First-principles data

rhombohedral magnesium iodide (MgI$_{2}$) (#166) was studied in PET-OMat-S+D3(BJ) (machine-learned potential) (remark: without LO-TO splitting), where its top zone-centre optical mode equals 268 cm^-1.

Within MACE-MPA-0 (machine-learned potential), rhombohedral calcium zinc platinum oxide (CaZnPt$_{3}$O$_{8}$) (#160) (remark: without LO-TO splitting) is found to have a top zone-centre optical mode of 596 cm^-1.

Within PET-OMAD-S (machine-learned potential), tetragonal ordered CsCl$_{0.5}$Br$_{0.5}$ (#123) (ε$_{biax}$ = +3.6% in the (001) plane, all other strains zero) (remark: without LO-TO splitting) is found to have a top zone-centre optical mode of 107 cm^-1.

rhombohedral ordered AlAs$_{0.5}$Sb$_{0.5}$ (#160) (+1.5% equibiaxial strain in (0001)) was studied in PET-OMat-S (machine-learned potential) (remark: without LO-TO splitting), where its top zone-centre optical mode equals 344 cm^-1.

Ti2GaAl (Cmmm) was studied in MACE-MPA-0 (machine-learned potential) (remark: without LO-TO splitting), where its top zone-centre optical mode equals 307 cm^-1.

Within DFT-PBE, hexagonal yttrium gold oxide (YAuO$_{2}$) (#194) (ε$_{biax}$ = +3% in the (0001) plane, all other strains zero) (remark: without LO-TO splitting) is found to have a top zone-centre optical mode of 621 cm^-1.

trigonal Te (P3121) (+2% uniaxial strain along [11-20], other dimensions held) was studied in PBE+D3 (remark: without LO-TO splitting), where its top zone-centre optical mode equals 128 cm^-1. Measurements on unstrained Te (P3221) find a highest zone-centre phonon of 141 cm⁻¹ (Raman at room temperature).

Within PET-MAD-S 1.6 (machine-learned potential), tetragonal ordered In$_{0.5}$Al$_{0.5}$Sb (#115) (-2.25% equibiaxial strain in (001)) (remark: without LO-TO splitting) is found to have a top zone-centre optical mode of 318 cm^-1.

Within MACE-MPA-0+D3(BJ) (machine-learned potential), 3R-MoSSe (-2% equibiaxial strain in (0001)) (remark: without LO-TO splitting) is found to have a top zone-centre optical mode of 441 cm^-1. In the lab, MoSSe (Janus 2H-type monolayer, P3m1) shows a highest zone-centre phonon of 444 cm⁻¹ (monolayer, 10 K, Raman).

trigonal ordered Ge$_{0.25}$Si$_{0.75}$ (#156) (-2% equibiaxial strain in (10$\bar{1}$0)) was studied in DFT-PBE (remark: without LO-TO splitting), where its top zone-centre optical mode equals 495 cm^-1. As measured, Ge0.25Si0.75 (diamond-type random alloy, Fd-3m) has a highest zone-centre phonon of 502 cm⁻¹ (film, 300 K, Raman scattering).

lonsdaleite Ge (ε$_{biax}$ = +2.4% in the (0001) plane, all other strains zero) was studied in Tersoff (force field) (remark: without LO-TO splitting), where its top zone-centre optical mode equals 317 cm^-1. In experiments on unstrained Ge (4-layer polytype, P63/mmc), the highest zone-centre phonon is 299 cm⁻¹ (powder, Raman).

Within PET-OMAD-S (machine-learned potential), orthorhombic O$_{4}$PTa (#65) ([010] axis strained uniaxially by +3%) (remark: without LO-TO splitting) is found to have a top zone-centre optical mode of 728 cm^-1.